Calculated properties

Cr2F5 [C2/c], -2.25% uniaxial strain along [010] by PBE => max. atomic spin moment ms 3.609 μ_B, strain energy 3.476 meV atom⁻¹, axial stress under uniaxial loading (tensile positive) -2.967 GPa [measured: unstrained Cr2F5 (C2/c): ordered moment 2.66 μB (for Cr, 2 K, neutron powder diffraction)]
Au3Ag3Ga2 [P-6m2] by PET-OMat-S (machine-learned potential) => lowest ω_opt(Γ) (< 0 if imaginary) -27.90 cm⁻¹
Nb2VN3 [P-6m2], +3.6% biaxial strain in the (0001) plane by r2SCAN => unit cell dimension a 2.997 Å, unit-cell parameter c 16.61 Å, density 7.165 g/cc, mean NN distance 2.207 Å, shortest Nb–X distance (X in the first shell) 2.231 Å, largest Nb–ligand distance in the first coordination shell 2.252 Å
BP [Fmm2] by AM05 => electronic density of states near the Fermi level (within about 0.2 eV) 0.033 states/eV per atom
CdZnS2 [P3m1] by PBEsol => V/N 21.8 A^3/atom
TiF2Br2 [Cmmm], -1% biaxial strain in the (010) plane by PBE+D3(BJ) => calculated band gap 0.48 eV
A15 V3Ge [Pm-3n] by PET-OMAD-S (machine-learned potential) => V/N 13.0 A^3/atom [measured: volume 13.69 Å³/atom (diffraction)]
SiSSe [P3m1] by rev-vdW-DF2 => E_form -0.48 eV atom⁻¹
Hf2S2SeTe, sheet, -1.2% equibiaxial in-plane strain by PBEsol (remark: doubtful) => work function 4.98 eV
CaMg2Bi2 [P-3m1], uniaxial strain ∥ [11-20]: -3% by PBEsol (remark: without LO-TO splitting) => top zone-centre optical mode 232 cm⁻¹
InAlPSb [Pmm2], keeping the InGaPSb lattice by PET-OMAD-S (machine-learned potential) => bulk modulus 59 GPa
Sr2CuCl4I2 [I4/mmm], P = 3 GPa by rVV10 => electronic density of states near the Fermi level (within about 0.2 eV) 0.300 states/eV per atom
Ag2PbAsI [P3m1], biaxially strained by +0.75% in the (0001) plane by PBE+D3 => strain energy 0.467 meV atom⁻¹, ⟨σ∥⟩ (tension positive) 0.384 GPa
Ag2HfMoF12 [Cmmm], uniaxial strain ∥ [010]: -2% by rev-vdW-DF2 => V/N 15.4 A^3/atom
Ga2AlN3 [P63mc], biaxially strained by -2% in the (10-10) plane by PBEsol => unit-cell parameter c 15.07 Å, density 5.357 g/cc, mean NN distance 1.900 Å, shortest Al–X distance (X in the first shell) 1.875 Å, largest Al–ligand distance in the first coordination shell 1.905 Å, strain perpendicular to the (10-10) plane 1.327 %
Y4PSe3 [Pm-3m] by PET-MAD-S 1.6 (machine-learned potential) => V/N 23.6 A^3/atom